Calculated properties

- Cd₆SSe₄Te in P3m1, No. 156: DFT (PBE) V/N 30.1 Å3/atom
- CdZn3 in Pmm2, -1.6% uniaxial strain along [010]: DFT (PBE) V/N 17.2 Å3/atom
- Ni in Fm-3m: RPBE V/N 11.2 Å3/atom; vs observed: volume = 10.94 Å³/atom (293 K, diffraction)
- Au2ZnIn in P-6m2, at 0.5 GPa: DFT (PBE) V/N 20.8 Å3/atom
- Cl₂NbSSe, ultrathin sheet, on the lattice of NbSeSBr2: DFT (PBEsol) IP 5.22 eV
- CuF₁₂NiRh₂ in P1̄, No. 2: HSEsol calculated E_gap 1.63 eV
- zinc-blende ZnS in F-43m: DFT (PBE) V/N 20.3 Å3/atom; vs observed: volume = 19.09 Å³/atom (diffraction)
- lead zirconate titanate 50/50 (Pb₂ZrTiO₆) in P4mm, No. 99, -2% uniaxial strain along [110]: DFT (PBEsol) energy relative to the unstrained structure 2.860 meV atom⁻¹, tension-positive uniaxial stress -3.325 GPa